Calculated properties

ScHfIr$_{2}$ in Cmmm, orthorhombic
functional: r²SCAN
volume: 17.0 Å³/atom

MgZnSeS in P1, triclinic, biaxial ε$_{∥}$ = -1.2%, (001) plane
functional: LDA
volume: 21.3 Å³/atom

HfS in I41md
functional: B3PW91
volume: 16.9 Å³/atom

chalcostibite CuSbS$_{2}$, -1.5% strain applied along the [100] axis
functional: GGA-PBEsol
volume: 19.8 Å³/atom
expt.: unstrained CuSbS2 (Pnma): volume 20.69 Å³/atom (diffraction)

ZrTiV4Mo6 in C2/m
functional: optPBE-vdW
volume: 15.5 Å³/atom

Ti3AuN in Pm-3m, +2% biaxial strain in the (001) plane
functional: r2SCAN+D3(BJ)-ATM
volume: 14.2 Å³/atom

TaRuNiCu in Pmmm, orthorhombic
functional: r²SCAN
volume: 13.2 Å³/atom

Ta$_{2}$Ru$_{2}$NiCo$_{3}$ in C2/m, monoclinic
functional: r2SCAN+SOC
volume: 12.8 Å³/atom

Fe6GaGe in P4/mmm
functional: HISS
volume: 13.4 Å³/atom

Al2Ga2SbAs3 in Pmm2, +0.75% biaxial strain in the (001) plane
functional: LDA
volume: 23.9 Å³/atom

Hg2ZnSTe2 in Cm
functional: Stillinger-Weber (force field)
volume: 28.7 Å³/atom

PtAu$_{3}$ in C2/m, monoclinic
functional: HISS+SOC
volume: 16.7 Å³/atom

ScHf5 in P-62m
functional: HSE
volume: 23.0 Å³/atom

Ga$_{4}$N$_{2}$PAs in I-42m, tetragonal
functional: HSE
volume: 16.0 Å³/atom

AlTe in Fm-3m, -1.5% uniaxial strain along [001]
functional: SCAN
volume: 24.4 Å³/atom

CsYSTe in R3m, rhombohedral
functional: WC
volume: 32.5 Å³/atom

ordered ZnSe$_{0.8}$Te$_{0.2}$ in Imm2, orthorhombic
functional: Stillinger-Weber (force field)
volume: 24.0 Å³/atom

Se2S in C2, +0.5% biaxial strain in the (010) plane
functional: HSE06+D3
volume: 29.3 Å³/atom

InGa$_{5}$Al$_{2}$As$_{8}$ in R3m, rhombohedral
functional: PET-OMAD-S (machine-learned potential)
volume: 23.5 Å³/atom

PtRhCuAl$_{3}$ in Pmm2, orthorhombic
functional: vdW-DF-cx
volume: 16.2 Å³/atom

Ta5TiCN5 in P3m1
functional: GGA-PBEsol
volume: 10.6 Å³/atom

MgAlGaSnAs$_{4}$ in I-4, tetragonal
functional: optB86b-vdW
volume: 25.5 Å³/atom

WCoNiSi3 in Pmm2
functional: GGA-PBEsol
volume: 13.5 Å³/atom

ordered SrSe$_{0.5}$Te$_{0.5}$ in R-3m, rhombohedral
functional: SevenNet-l3i5 (machine-learned potential)
volume: 34.6 Å³/atom